At the DFT (PBE) level, Mo$_2$WZrN$_4$ in P2/m (+3% uniaxial deformation along [010]) shows an average DOS within approximately ±0.2 eV of the Fermi level of 0.463 states/eV per atom.

At the DFT-LDA level, CdCaSi$_2$O$_6$ in C2/c shows a cell volume per atom of 11.8 Å³/atom.

According to DFT (PBE), AlGa$_5$P$_6$ in P3m1 (+1% uniaxial deformation along [1$\bar{1}$00]) has a mean transverse strain ε$_{trans}$ of -0.211 %.

At the MACE-MPA-0 (machine-learned potential) level, WMo$_2$Hf$_3$C$_3$N$_3$ in P31m shows a cell volume per atom of 11.3 Å³/atom.

According to rev-vdW-DF2, GaSc3O6 in R3 (-2% biaxial strain in the (0001) plane) has an electron effective mass of 1.70 m0.

According to r2SCAN meta-GGA, In$_4$P$_2$AsSb in Cm has a θ$_D$^el of 254.2 K.

According to DFT-LDA, ordered Mg$_{0.5}$Zn$_{0.5}$O in P$\bar{4}$m2 (+5.4% [100]/[001] shear strain) has an ε$_s$ of 7.1.

At the PET-OMat-S+D3(BJ) (machine-learned potential) level, WMoS4 in R3m (+1% biaxial strain in the (0001) plane) shows a cell volume per atom of 17.8 Å³/atom.

According to r2SCAN meta-GGA, Al$_4$LuBaGe$_4$ in P2/m has an average DOS within approximately ±0.2 eV of the Fermi level of 0.212 states/eV per atom.

At the DFT-LDA level, InNaCs$_2$F$_6$ double perovskite shows a calculated band-gap energy of 5.47 eV.

At the PBE0+D3(BJ)-ATM level, AlGa$_2$As$_2$Sb in P3m1 (+1% uniaxial deformation along [11$\bar{2}$0]) shows a calculated E$_g$ (direct) of 1.209 eV.

At the DFT (PBE) level, InCu$_3$Sr$_2$O$_7$ in Pmmm (+2% uniaxial deformation along [001]) shows a unit-cell parameter a of 3.650 Å, a length of lattice vector b of 3.873 Å, a c of 11.78 Å, a volumetric mass density of 5.910 g cm⁻³, a ⟨d$_{NN}$⟩ of 2.056 Å and a shortest In–neighbor distance in the first coordination shell of 2.333 Å.

At the DFT (PBEsol) level, VYSr$_2$O$_6$ in Fm$\bar{3}$m shows a volumetric mass density of 5.162 g cm⁻³, a ⟨d$_{NN}$⟩ of 2.098 Å, a unit-cell parameter a of 8.087 Å and a ⟨d$_{NN}$⟩ (Y site, 6-fold coordination) of 2.176 Å.

According to PET-OMAD-S+D3(BJ) (machine-learned potential), GeHf$_5$N$_8$ in Pm has a bulk elastic modulus of 143 GPa.

According to GW (G₀W₀@PBE), Y$_2$GaScN$_4$ in P$\bar{4}$2m has a calculated band-gap energy of 1.26 eV.

As measured, In0.5Al0.5N (alloy, wurtzite, P63mc) has an optical gap of 2.56 eV (film, sputtered on sapphire, degenerate n-type 10^20-10^21 cm-3, Burstein-Moss shifted). According to DFT-LDA, ordered In$_{0.5}$Al$_{0.5}$N in P3m1 (-1.5% (0001) biaxial strain) has a calculated band-gap energy of 1.00 eV.

At the DFT (PBE) level, Mg$_2$Hg$_2$S$_3$Se in P3m1 shows an elastic stiffness c13 of 33.83 GPa, an elastic stiffness c33 of 80.15 GPa, an elastic stiffness c44 of 14.34 GPa, a Poisson's ratio (Hill) of 0.351, a longitudinal acoustic velocity (polycrystalline average) of 3.798 km s⁻¹ and a polycrystalline shear wave velocity of 1.819 km s⁻¹.

At the LDA (VWN) level, GeBi2Sb2Te7 in P-3m1 shows a calculated band-gap energy of 0.25 eV.

At the DFT (PBE) level, AgW$_3$ in P2/m (-2% uniaxial deformation along [010]) shows a distance from silver to the furthest atom in its first coordination sphere of 3.360 Å and a mean transverse strain ε$_{trans}$ of 0.964 %.

At the PET-OMat-S (machine-learned potential) level, LiLaPbP2 in Pmmm (remark: without LO-TO splitting) shows a highest phonon wavenumber at q = 0 (without LO–TO splitting) of 343 cm⁻¹.

At the DFT-LDA level, ScInZn$_3$O$_6$ in R3m shows a cell volume per atom of 12.0 Å³/atom.

According to DFT (PBEsol), CsGeFI$_2$ in P4/mmm has a cell volume per atom of 32.3 Å³/atom.

At the SevenNet-l3i5 (machine-learned potential) level, Nb5Al2C3 in R-3m shows a bulk elastic modulus of 184 GPa.

As measured, LiPdAl2 (Fm-3m) has a volume of 13.81 Å³/atom (diffraction). At the MACE-MPA-0 (machine-learned potential) level, LiPdAl2 in Fm-3m shows a cell volume per atom of 14.2 Å³/atom.

At the DFT-LDA level, ordered Si$_{0.5}$Ge$_{2.5}$N$_4$ in Pm (+1.5% (001) biaxial strain) shows a directional harmonic mean hole mass ⟨1/m$_h$*⟩⁻¹ of 1.240 m0.

At the DFT-LDA level, InCu$_2$Ag in R$\bar{3}$m (pressure: 4.5 GPa) shows an average DOS within approximately ±0.2 eV of the Fermi level of 0.257 states/eV per atom.

At the SevenNet-0 (machine-learned potential) level, GeSi2O6 in C222 (-0.75% biaxial strain in the (001) plane) shows a cell volume per atom of 14.8 Å³/atom.

According to DFT (PBEsol), MoZrO$_5$ in Pmn2$_1$ has an electron effective mass of 1.04 m0.

According to DFT (PBEsol), Al$_2$NP in Cm (remark: doubtful) has an ε$_s$ of 13.1.

According to DFT (PBEsol), Al$_3$In$_3$N$_4$P$_2$ in P3m1 has an enthalpy of formation of -0.35 eV per atom.

At the rev-vdW-DF2 level, ordered SnS0.5Se0.5Te in P3m1, trigonal shows a cell volume per atom of 28.2 Å³/atom.

At the DFT (PBE) level, PbCrSi in C2 (remark: doubtful: it includes the strain energy of another functional's geometry) shows an enthalpy of formation of 0.36 eV per atom.